Simulation summary

Nb14Ba4O23 (Cmmm) by r2SCAN -> V/N 13 Å³ per atom [observed: volume = 13.10 Å³/atom (diffraction)]